Simulation summary

Q: What does LAK give for AlCTi2 MAX phase?
A: The average volume per atom is 14.1 Å3/atom.

Q: What does r²SCANh give for D024 Pd3Zr in P63/mmc?
A: The average volume per atom is 15.9 Å3/atom.
Experimentally, it has a volume of 15.74 Å³/atom (diffraction).

Task: estimate the LAK result for orthorhombic palladium diselenide in Pbca.
Answer: average volume per atom 25.2 Å3/atom
Measurements on PdSe2 (Pbca) find a volume of 21.20 Å³/atom (diffraction).

Q: What does MS2 give for diruthenium trisilicide in Pbcn?
A: The average volume per atom is 13.6 Å3/atom.
When it is measured, the volume is 13.45 Å³/atom (diffraction).

Q: What does RPBE give for OS6Sn2Sr2Zn in P-421m?
A: The average volume per atom is 26.8 Å3/atom.

Q: What does optB88-vdW give for strontium metagermanate in Pm-3m?
A: The average volume per atom is 11.3 Å3/atom.
As measured, SrGeO3 (C2/c) has a volume of 15.91 Å³/atom (293 K, diffraction).

Q: What does revPBE+D3 give for Tl4Nb2S11 in P-1 (remark: D3 may have made this false; it relaxed far from the starting structure)?
A: The average volume per atom is 27.8 Å3/atom.
Experimentally, it has a volume of 25.44 Å³/atom (diffraction).

Task: estimate the OFR2 result for Nb2CAs MAX phase in P63/mmc.
Answer: average volume per atom 14.3 Å3/atom

Q: What does PBE0 give for rock salt uranium(III) nitride?
A: The average volume per atom is 15.0 Å3/atom.
In the lab, UN (Fm-3m) shows a volume of 14.56 Å³/atom (diffraction).

Q: What does vdW-DF3-opt2 give for cubic FeO4V2?
A: The average volume per atom is 10.4 Å3/atom.
In the lab, it shows a volume of 10.79 Å³/atom (diffraction).

Task: estimate the RPBE result for BeI2 in I41/acd (remark: it relaxed far from the starting structure).
Answer: average volume per atom 44.4 Å3/atom
Measurements on BeI2 (I41/acd) find a volume of 33.01 Å³/atom (diffraction).

Task: estimate the revPBE result for Cr7C3 in Pnma.
Answer: average volume per atom 9.5 Å3/atom
As measured, it has a volume of 9.63 Å³/atom (diffraction).